Simulation summary

Compound  Symmetry  System  Method  Remark  Electron affinity [eV]  experimental value
monoclinic BiSbSeTe2  Pm, monoclinic  isolated sheet, 2 layers  PBE+D3(BJ)  doubtful  4.40  -
hexagonal BN (boron nitride)  P-6m2, hexagonal  isolated sheet, 4 layers  HSE06@PBE  doubtful  1.00  BN (cubic, F-43m): electron affinity -0.3 eV
Hf2ZrSeS5  -  neutral Se-on-S antisite defect (SeS) (site 2 of 3) in a sheet, 36-atom cell  PBEsol  -  5.24  -
rhombohedral GeSb2Se2Te2  R-3m, rhombohedral  (10-11) surface plane, 10.6 Å film  r²SCAN  -  4.39  -
GaAlNAs  R3m  (11-20) surface, 5.4 Å film  PBEsol  -  4.82  -
tetragonal HfSiO4 (hafnium orthosilicate)  I41/amd, tetragonal  (110) surface plane, 9.4 Å film  PBE  -  3.45  -
rhombohedral In4GaP5  R3m, rhombohedral  (11-20) surface plane, 4.2 Å film  r²SCAN  -  3.56  -
half-Heusler TiPtGe  F-43m, cubic  (110) surface plane, 4.2 Å film  LDA  -  4.48  -
monoclinic Na3In2CoO6  C2/m, monoclinic  (010) surface plane, 14.1 Å film  r²SCAN  -  2.90  -
tetragonal Li2PbGeS4  I-42m, tetragonal  (100) surface plane, 16.2 Å film  PBEsol  -  4.29  -
monoclinic WMoS2Se2  Pm, monoclinic  isolated sheet, 2 layers  PBE0@PBE  doubtful  2.89  -
SiGe  P-6m2  (0001) surface, 12.9 Å film, hydrogen-capped  HSE06@PBE  -  3.35  -
CsRbO2  Imm2  (100) surface, 4.2 Å film  HSE06@PBE  -  0.81  -
orthorhombic HfSnS4  Imma, orthorhombic  (110) surface plane, 10.2 Å film  r²SCAN  -  5.05  -
GaSe (gallium(II) selenide)  -  isolated sheet  PBEsol  -  3.65  -
monoclinic HfTiAs2Br2  Pm, monoclinic  isolated sheet, 1 layer  LDA  doubtful  3.70  -
Li4OI2  I4/mmm  sheet, 1 layer  PBE+D3(BJ)  -  1.49  -
orthorhombic In2ClBr  Amm2, orthorhombic  isolated sheet, 1 layer  rev-vdW-DF2  doubtful  2.70  -
monoclinic Ga3AlP2As2  Cm, monoclinic  (010) surface plane, 6.0 Å film  PBEsol+D3  -  4.88  -
rock salt potassium fluoride  -  (001) surface plane, 10.6 Å film  SCAN  -  0.34  -
monoclinic Sn2SiGe3  Cm, monoclinic  (010) surface plane, 4.3 Å film, hydrogen-capped  PBE  -  3.29  -
monoclinic WMoO6  Pm, monoclinic  isolated sheet, 2 layers  rev-vdW-DF2  doubtful  8.37  -
SnPbO2  P4/nmm  sheet, 1 layer  LDA  doubtful  2.12  -
orthorhombic Ta2O5 (tantalum(V) oxide)  Cmmm, orthorhombic  (010) surface plane, 12.9 Å film  HSE06@PBE  -  3.97  Ta2O5 (phase not stated): electron affinity 3.3 eV
trigonal CaCd2Sb2  P-3m1, trigonal  (10-11) surface plane, 10.6 Å film  HSE06@PBE  -  3.51  -
orthorhombic Sc4AlInN6  Cmmm, orthorhombic  (010) surface plane, 13.4 Å film  RPBE  -  3.17  -
HfZrO4  P21  (001) surface, 15.9 Å film  HSE06@PBE  -  1.32  -
rhombohedral Bi2Te2Se  R-3m, rhombohedral  isolated sheet, 2 layers  rev-vdW-DF2  -  4.79  -
cubic gallium(III) phosphide  -  (110) surface plane, 11.5 Å film  LDA  -  4.44  electron affinity 3.74 eV ((110) face, photoemission ionisation energy less the band gap)
CdCl2-type cadmium(II) bromide  -  isolated sheet, 2 layers  PBE+D3(BJ)  -  4.12  -
rhombohedral InAlPAs  R3m, rhombohedral  (11-20) surface plane, 6.2 Å film  HSE06@PBE  -  4.53  -
orthorhombic LuScAlN3  Imm2, orthorhombic  (010) surface plane, 6.8 Å film  LDA  -  3.38  -